Crystal	Space group	Case	Theory	Remark	Result	experiment
TlGaSeTe	R3m	-	r²SCAN	doubtful: it includes the strain energy of another functional's geometry	heat of formation -0.36 eV atom⁻¹	-
potassium yttrium molybdenum oxide (KYMo₂O₆)	P4/mmm, No. 123	-	MACE-MPA-0 (machine-learned potential)	-	C44 53.13 GPa; Poisson's ratio (Voigt–Reuss–Hill average) 0.334; longitudinal wave speed c_L in a polycrystal 6.654 km/s; speed of sound (shear waves, polycrystal) 3.326 km/s; Debye temperature from elastic constants 470.0 K	-
Cr2As	P4/nmm	-	GGA-PBE	-	magnetic moment per atom 0.00 μ_B/atom	-
lithium gold manganese oxide (Li₃AuMn₂O₄)	Fddd, No. 70	-	PBE+U	-	magnetic moment per atom 0.00 μ_B/atom	-
lutetium yttrium scandium oxide (LuYSc₂O₆)	R32, No. 155	-	HSE	-	theoretical energy gap 5.19 eV	-
CdZn₂SeTe₂	Cm, No. 8	+2.4% (010) biaxial strain	PBE0@PBE	-	theoretical lowest direct bandgap 1.871 eV	-
BeSc₂P₂S	P-6m2, No. 187	under 1.5 GPa pressure	PBE0	-	theoretical lowest direct bandgap 2.619 eV	-
indium(III) antimonide-I	-	-	r²SCAN	doubtful: the gap is so narrow that the bands may be crossed or inverted	theoretical lowest direct bandgap 0.020 eV	band gap = 0.18 eV (sphalerite, at Γ)
cubic Mo₄GaSe₈	-	+0.8% (001) biaxial strain	PET-OMat-S (machine-learned potential)	-	average volume per atom 21.1 Å³/atom	unstrained Mo4GaSe8 (F-43m): volume = 20.20 Å³/atom (65 K, diffraction)
yttrium iron boride (YFe₂B₂)	I4/mmm, No. 139	-4.5% (100) biaxial strain	MACE-MPA-0 (machine-learned potential)	-	total energy per atom referenced to zero strain 48.16 meV atom⁻¹; half-trace of the in-plane stress tensor (compression negative) -13.30 GPa	-
intermetallic FeCoNi₂	Pmm2, No. 25	-1% (001) biaxial strain	GGA-PBE	-	DOS near E_F (about ±0.2 eV) 0.710 states/eV per atom; spin polarization near the Fermi level -55.61 %; highest spin moment of any atom 2.737 μB	-
Zr₃Cl₄F₂	-	sheet, uniaxial strain of +1.5% in the sheet plane, transverse to the shortest primitive vector	GGA-PBEsol	-	valence band maximum below the vacuum level 4.04 eV	-
tungsten molybdenum selenide (WMoSe₄)	-	sheet	rev-vdW-DF2	-	EA 3.87 eV	-
O3-NaCoO2	R-3m	-	GGA-PBE	doubtful	static ε_r 11.0	-
rubidium niobium sulfide (RbNbS₃)	Amm2, No. 38	-	r²SCAN	doubtful: it includes the strain energy of another functional's geometry	heat of formation -1.22 eV atom⁻¹	-
fluorite titania	Fm-3m, No. 225	-	SCAN	-	average volume per atom 9.2 Å³/atom	TiO2 (P42/mnm): volume = 10.38 Å³/atom (diffraction)
CoBN₂	P-6m2, No. 187	in the FeBN₂ lattice	rVV10	-	average nearest-neighbour interatomic distance 1.632 Å; average distance from the Co site to its 3 nearest neighbors 1.632 Å	-
lead hafnium sulfide (PbHfS₃)	Pnma, No. 62	-	GGA-PBEsol	-	average volume per atom 22.7 Å³/atom	volume = 23.40 Å³/atom (diffraction)
GeBiSb₃Te₇	P3m1, No. 156	-0.75% (0001) biaxial strain	rev-vdW-DF2	-	theoretical energy gap 0.21 eV	-
FeAl₂O₄ (iron(II) aluminate)	Fd-3m, No. 227	uniaxially strained by +1% along [110]	GGA-PBE	-	ρ_calc 4.161 g/cm^3; average nearest-neighbour interatomic distance 1.940 Å; shortest Al–neighbor distance in the first coordination shell 1.930 Å; longest center-to-vertex distance in the Al coordination polyhedron 1.945 Å; mean transverse normal strain -0.322 %	unstrained FeAl2O4 (hercynite, spinel, Fd-3m): density = 4.265 g/cm³ (298 K, X-ray diffraction)
strontium calcium titanium oxide (Sr₂CaTi₃O₉)	Cmmm, No. 65	uniaxially strained by +2% along [010]	MACE-MPA-0 (machine-learned potential)	-	total energy per atom referenced to zero strain 3.854 meV atom⁻¹; longitudinal stress in uniaxial tension (+) or compression (−) 5.082 GPa	-
rock-salt YS	Fm-3m	-	PET-OMAD-S (machine-learned potential)	-	B_0 96 GPa	bulk modulus = 93 GPa (powder, high-pressure energy-dispersive XRD)
indium tungsten oxide (InWO₃)	Pm-3m, No. 221	starting from the R-3c structure	PW91	doubtful: it includes the strain energy of another functional's geometry	relative energy E_rel (reference: Pm-3m structure) -1.80 meV atom⁻¹	-
TaSi₂C₃	P3m1, No. 156	-	TPSS	doubtful	DOS near E_F (about ±0.4 eV) 0.195 states/eV per atom	-
SnGe4S2Se3	R3m	-	LDA	-	heat of formation -0.31 eV atom⁻¹	-
cesium lithium bismuth bromide (Cs₂LiBiBr₆)	Fm-3m, No. 225	uniaxially strained by -1% along [111]	PBE0@PBE	-	theoretical energy gap 4.36 eV	-
Li₂HSeCl	Imma, No. 74	-	GGA-PBE	-	speed of sound (shear waves, polycrystal) 1.542 km/s; Debye temperature from elastic constants 186.8 K	-
titanium niobium nitride (Ti₂NbN₃)	I4/mmm, No. 139	-1.2% (001) biaxial strain	GGA-PBEsol	-	DOS near E_F (about ±0.2 eV) 0.407 states/eV per atom; total energy per atom referenced to zero strain 6.941 meV atom⁻¹; half-trace of the in-plane stress tensor (compression negative) -9.793 GPa	-
barium yttrium manganese oxide (BaYMn₂O₅)	P4/mmm, No. 123	uniaxially strained by -1.2% along [001]	PET-OMat-S (machine-learned potential)	not the ground state	total energy per atom referenced to zero strain 0.778 meV atom⁻¹; longitudinal stress in uniaxial tension (+) or compression (−) -1.618 GPa	-
Ti2InN	P63/mmc	-	PBE+SOC	-	DOS near E_F (about ±0.2 eV) 0.557 states/eV per atom	-
strontium phosphide (Sr₃P₄)	Fdd2, No. 43	-	HSE06@PBE	-	theoretical lowest direct bandgap 1.696 eV	-
magnesium sulfide (MgS₂)	R-3m, No. 166	starting from the C2/m structure	PET-MAD-S 1.6 (machine-learned potential)	-	heat of formation -1.05 eV atom⁻¹	-